{"formula": "tetragonal V₅Si₃", "xc": "AM05", "magnetization M [Bohr magnetons per atom]": 0.00}
{"formula": "Sr", "sg": "Fm-3m", "xc": "OFR2", "magnetization M [Bohr magnetons per atom]": 0.00}
{"formula": "holmium orthoferrite (HoFeO₃)", "expt.": "size of the birefringence = 0.042 (orthorhombic perovskite, at 633 nm)", "xc": "revPBE", "remark": "of the electrons alone, at long wavelengths", "n": 3.22, "double refraction": 0.178}
{"formula": "Sr₂Co₂O₅", "sg": "No. 46", "xc": "DFT (r2SCAN)", "compression modulus [GPa]": 105}
{"formula": "monoclinic perovskite BiMnO₃", "sg": "No. 15", "expt.": "saturation moment per atom = 0.72 μB (monoclinic distorted perovskite, ceramic, 5 K, magnetometry)", "xc": "r2SCAN+D3", "magnetization M [Bohr magnetons per atom]": 0.80}
{"formula": "rock-salt AgF", "expt.": "a = 4.92 Å (rocksalt, 298 K)", "xc": "AM05", "lattice constant a [Å]": 4.924}
{"formula": "marcasite-type FeSe₂", "expt.": "bulk modulus = 121.6 GPa (marcasite type (ferroselite), single crystal, 298 K, second-order Birch-Murnaghan fit to 46 GPa, X-ray diffraction under pressure)", "xc": "PET-OMAD, Reuss's bound at 300 K, on a structure that the potential relaxed and DFT didn't", "compression modulus [GPa]": 122}
{"formula": "Pd₂HfGa", "sg": "No. 225", "xc": "DFT (PBEsol)", "ΔE_f [eV/atom]": -0.75}